At the r2SCAN+D3(BJ) level, orthorhombic TaMo$_{3}$Se$_{8}$ (space group Pmm2, #25) shows a mean atomic volume of 20.8 Å³ per atom. At the rigid-ion Morse (force field) level, orthorhombic TiGe$_{2}$O$_{6}$ (space group C222, #21) shows a mean atomic volume of 17.8 Å³ per atom. At the SevenNet-0 (machine-learned potential) level, tetragonal YSeF (space group P4/nmm, #129) shows a mean atomic volume of 18.0 Å³ per atom. As measured, YSeF (Pnma) has a volume of 21.28 Å³/atom (diffraction). According to SevenNet-0 (machine-learned potential), hcp Pd (space group P63/mmc) has a mean atomic volume of 15.5 Å³ per atom. Experimentally, Pd (Fm-3m) has a volume of 14.75 Å³/atom (diffraction). At the r²SCAN level, orthorhombic Ti$_{12}$Sn$_{3}$Pb (space group Imm2, #44) shows a mean atomic volume of 17.9 Å³ per atom. At the r²SCAN level, triclinic Cu$_{4}$AlGa$_{3}$Se$_{2}$Te$_{6}$ (space group P1, #1) shows a mean atomic volume of 26.0 Å³ per atom. At the LDA level, BaSrNiPtPb6 (space group Amm2) shows a mean atomic volume of 27.3 Å³ per atom. According to PBEsol, orthorhombic Pd$_{3}$Te$_{2}$ (space group Ibam, #72) has a mean atomic volume of 19.3 Å³ per atom. At the MACE-MPA-0 (machine-learned potential) level, Sc5SiSe4S (space group C2/m) shows a mean atomic volume of 21.6 Å³ per atom. At the r²SCAN level, orthorhombic KGeNO (space group Pca2$_{1}$, #29) shows a mean atomic volume of 15.2 Å³ per atom. At the r²SCAN level, triclinic AgAuAl$_{2}$ (space group P$\bar{1}$, #2) shows a mean atomic volume of 16.9 Å³ per atom. According to r²SCAN, fergusonite LuNbO$_{4}$ (space group C2/c, #15) has a mean atomic volume of 11.9 Å³ per atom. According to PBEsol, rhombohedral Y$_{4}$Zn$_{3}$Sn (space group R$\bar{3}$m, #166) has a mean atomic volume of 22.8 Å³ per atom. According to PET-MAD-S 1.6 (machine-learned potential), hexagonal PdAg$_{3}$ (space group P6$_{3}$/mmc, #194) has a mean atomic volume of 16.8 Å³ per atom. According to r²SCAN, Y2TiIrSi2 (space group P-4m2) has a mean atomic volume of 19.4 Å³ per atom. According to rigid-ion Morse (force field), tetragonal Zn$_{2}$SiO$_{4}$ (space group I$\bar{4}$2m, #121) has a mean atomic volume of 12.3 Å³ per atom. Experimentally, Zn2SiO4 (R-3) has a volume of 12.42 Å³/atom (diffraction). According to PBEsol, Pt3ZnSb2 (space group Cmcm) has a mean atomic volume of 19.0 Å³ per atom. According to HSE06, orthorhombic Sc$_{3}$InBi$_{2}$O$_{4}$ (space group Amm2, #38) has a mean atomic volume of 17.8 Å³ per atom. According to PBEsol, orthorhombic NiPd$_{3}$Cu$_{2}$Sn$_{2}$ (space group Pmmm, #47) has a mean atomic volume of 14.5 Å³ per atom. According to HSE06+D3, tetragonal ZrOTe (space group P4/nmm, #129) has a mean atomic volume of 19.8 Å³ per atom. At the HSE06 level, rhombohedral Na$_{2}$MgCoF$_{6}$ (space group R3, #146) shows a mean atomic volume of 11.9 Å³ per atom. At the r²SCAN level, triclinic V$_{2}$WSiGe$_{5}$ (space group P1, #1) shows a mean atomic volume of 14.3 Å³ per atom. At the PBEsol level, triclinic Ca$_{3}$MgNb$_{2}$N$_{6}$ (space group P1, #1) shows a mean atomic volume of 14.5 Å³ per atom. At the r²SCAN level, tetragonal Sc$_{4}$AgCu (space group P4/mmm, #123) shows a mean atomic volume of 20.7 Å³ per atom. According to PET-MAD-S 1.6 (machine-learned potential), Pt2Ag3 (space group R-3m) has a mean atomic volume of 16.3 Å³ per atom. According to PBEsol, HfTiV2O8 (space group Pm) has a mean atomic volume of 16.6 Å³ per atom. At the PET-OMAD-S (machine-learned potential) level, rhombohedral ZrTi$_{6}$Si$_{4}$ (space group R$\bar{3}$m, #166) shows a mean atomic volume of 15.5 Å³ per atom. At the BEEF-vdW level, orthorhombic Cu$_{2}$CdGeSe$_{4}$ (space group Fmm2, #42) shows a mean atomic volume of 24.6 Å³ per atom. At the PBEsol level, tetragonal TaFe$_{2}$Pt (space group I$\bar{4}$m2, #119) shows a mean atomic volume of 13.5 Å³ per atom. According to PBEsol, rhombohedral CaZnAsH (space group R$\bar{3}$m, #166) has a mean atomic volume of 17.3 Å³ per atom. At the AM05 level, hexagonal VIr$_{3}$ (space group P6$_{3}$/mmc, #194) shows a mean atomic volume of 13.5 Å³ per atom. As measured, VIr3 (Pm-3m) has a volume of 13.85 Å³/atom (diffraction). According to PET-MAD-S 1.6 (machine-learned potential), monoclinic Nb$_{5}$V (space group C2/m, #12) has a mean atomic volume of 17.5 Å³ per atom.